Within r2SCAN, Sn4Au2Y3 in C2/m is found to have a mean interband ε2 from 800 to 2500 nm of 30.
Within r2SCAN, AlZn2CuS4 in I-42m is found to have a field gradient Vzz (Cu) of 1.28 ×10²¹ V/m², a field gradient's asymmetry (Cu) of 0.00, a quadrupole coupling size (Cu) of 6.80 MHz, a highest NQR line (Cu) of 3.40 MHz, a field gradient Vzz (Zn) of -0.32 ×10²¹ V/m² and a field gradient's asymmetry (Zn) of 0.00.
elpasolite YNaCs2F6 was studied in HSE06, where its calculated band gap equals 9.3 eV.
Within r2SCAN, Hf2CrLi2S6 in C2/m is found to have an electron density of states mass of 1.3 m_e, an effective density of conduction states at 300 K of 3.6e+19 per cm³, a distance to the next conduction band of its spin of 0.17 eV, a hole mass of 2.4 m_e, a hole density of states mass of 2.4 m_e and an effective density of valence states at 300 K of 9.4e+19 per cm³.
Within r2SCAN, the Mössbauer signal from 99Ru nuclei in Ga2Ru3Sc3B in P-62m is found to have an isomer shift against Ru metal (Ru) of -0.26 mm/s, a quadrupole coupling (Ru) of -0.47 mm/s, a field gradient Vzz (Ru) of -6.05 ×10²¹ V/m² and a field gradient's asymmetry (Ru) of 0.46.
Within r2SCAN, Mo2W3Nb2 in C2/m is found to have an absorption of a small sphere in water (400 to 700 nm) of 11 μm²/μm³ and an absorption of a small sphere in water (700 to 1350 nm) of 4.1 μm²/μm³.
Within r2SCAN+U, OsMnPbO6 in P-31c is found to have a net magnetic moment of 0.0 μB/atom.
Ga2ZnRuSc4 in R-3m was studied in r2SCAN, where its mean interband ε2 from 800 to 2500 nm equals 34.
Within r2SCAN+rVV10, Ta2Te2Se in C2/m is found to have a bulk modulus of 47 GPa.
Within r2SCAN, CrWV2 in Fm-3m is found to have an interband ε2 (0.5 eV) of 65, an interband ε2 (0.75 eV) of 52, an interband ε2 (1 eV) of 57, an interband ε2 (1.25 eV) of 42, an interband ε2 (1.5 eV) of 28 and an interband ε2 (2 eV) of 29.
Within r2SCAN, PtCo2FeN in P4/mmm is found to have a net magnetic moment of 1.3 μB/atom.
Ca2Ag5Zn4 in Fmmm was studied in r2SCAN, where its width of hyperbolic range equals 0.00 eV and its mean interband ε2 from 800 to 2500 nm equals 47.
TiAgEuO4 in Pbcm was studied in r2SCAN, where its field gradient Vzz (Ag) equals -2.52 ×10²¹ V/m², its field gradient's asymmetry (Ag) equals 0.23, its field gradient Vzz (Ti) equals 2.41 ×10²¹ V/m², its field gradient's asymmetry (Ti) equals 0.34, its quadrupole coupling size (Ti) equals 14.4 MHz and its highest NQR line (Ti) equals 3.04 MHz.
Within r2SCAN+rVV10, AuCsI4 in C2/c is found to have a volume of 43 Å³/atom.
Within r2SCAN+rVV10 shifted to the HSE06 gap, ZnBeTe2 in R3m is found to have a refractive index at 589 nm (across c) of 2.84 and a refractive index at 589 nm (along c) of 2.87.
Within HSE06, C9H9Cl2NO in P-1 is found to have a calculated least direct gap of 4.30 eV and a calculated band gap with spin-orbit coupling of 4.30 eV.
In the lab, VBaOF4 (Fdd2) shows a volume of 14.40 Å³/atom (diffraction). Within r2SCAN+U, VBaOF4 in Pca2_1 is found to have a volume of 14 Å³/atom.
W5Nb2 in R-3m was studied in r2SCAN, where its shear modulus equals 119 GPa, its Young's modulus equals 313 GPa, its Poisson ratio equals 0.31, its density equals 16 g/cm³, its hydrostatic bulk modulus equals 274 GPa and its universal anisotropy index equals 0.15.
Within r2SCAN, the Mössbauer signal from 99Ru nuclei in CuRu2Lu3 in P4/mmm is found to have an isomer shift against Ru metal (Ru) of -0.17 mm/s, a quadrupole coupling (Ru) of 0.23 mm/s, a field gradient Vzz (Ru) of 2.94 ×10²¹ V/m² and a field gradient's asymmetry (Ru) of 0.00.
AlGaAu2La in P4/nmm was studied in r2SCAN, where its states at the Fermi level per eV per atom of its element (La 5d) equals 0.98, its states at the Fermi level per eV per atom of its element (La 4f) equals 0.10, its states at the Fermi level per eV per atom of its element (Au 5d) equals 0.12, its states at the Fermi level per eV per atom of its element (Ga 4s) equals 0.061, its states at the Fermi level per eV per atom of its element (Ga 4p) equals 0.63 and its states at the Fermi level per eV per atom of its element (Al 3p) equals 0.38.
Within r2SCAN, Rb2Zn3S4 in Ibam is found to have a quadrupole coupling size (S) of 6.11 MHz and a highest NQR line (S) of 3.38 MHz.
Pb3MnLa5 in Pbcm was studied in r2SCAN, where its density equals 7.82 g/cm³.
Pt2CrTa in P4/mmm was studied in r2SCAN, where its wavelength (dip in reflectance) equals 740 nm and its reflectance (dip in reflectance) equals 50 %.
Fe5CrP6O24 in R3 was studied in r2SCAN+U, where its shear modulus equals 61.1 GPa, its Young's modulus equals 162 GPa, its Poisson ratio equals 0.33, its density equals 3.52 g/cm³, its hydrostatic bulk modulus equals 156 GPa and its universal anisotropy index equals 0.07.